{"compound": "FeDyO3", "space_group": "R3c, no. 161", "experiment": "FeDyO3 (Pnma): volume = 11.31 Å³/atom (293 K, diffraction)", "method": "hybrid HSE06, at 300 K with vibrations", "HSE06 volume at 300 K including vibrational effects [Å³/atom]": 11.73}